DFT results

formula	symmetry	system	theory	remark	result	lab value
orthorhombic HfTiSi4	F222	-	PET-OMat-S (machine-learned potential)	-	formation energy -0.48 eV per atom	-
osbornite (titanium mononitride)	-	+2% biaxial strain in (110), no Poisson relaxation	GFN1-xTB (tight binding)	-	energy relative to the unstrained cell 12.63 meV/atom; mean in-plane stress, positive in tension 9.897 GPa	-
GeTiCSn	P3m1	-	PET-OMAD-S (machine-learned potential)	-	volume 18.2 Å³ per atom	-
Fe3Sn	Fm-3m	-	PW91	-	magnetic moment 1.61 μB per atom	Fe3Sn (P63/mmc): net moment = 1.7 μB/atom (at 2 K, by SQUID magnetometry, on a single crystal)
trigonal Hg2SeTe	P3m1	-	Stillinger-Weber (force field)	-	volume 30.8 Å³ per atom	-
LaYAl2O6	R32	+2.4% biaxial strain in the (0001) plane	HSE06@PBE	-	calculated band gap 6.72 eV	-
YW6P4Cl4	P-1	-2.4% uniaxial strain along [010]	DFT (PBE)	-	density of states within about 0.4 eV of the Fermi level 0.260 states/eV per atom; energy relative to the unstrained cell 5.237 meV/atom; uniaxial stress, positive in tension -3.723 GPa	-
MgSnS2	P4mm	-	DFT-LDA	-	formation energy -0.83 eV per atom	-
orthorhombic titanium monosilicide	Cmmm	(001) in-plane biaxial strain of +1.5%	r2SCAN meta-GGA	without LO-TO splitting	highest zone-center phonon 363 cm⁻¹	-
trigonal RuCoNiSi6	P3m1	-	DFT (PBEsol)	-	formation energy -0.46 eV per atom	-
IrCo3	Cmmm	+1.5% biaxial strain in the (001) plane	DFT (PBEsol)	-	volume 11.7 Å³ per atom	-
rhombohedral calcium cyanamide	R-3m	+2.4% [11-20] uniaxial strain, lateral dimensions fixed	DFT (PBE)	-	electron effective mass 0.62 electron masses	-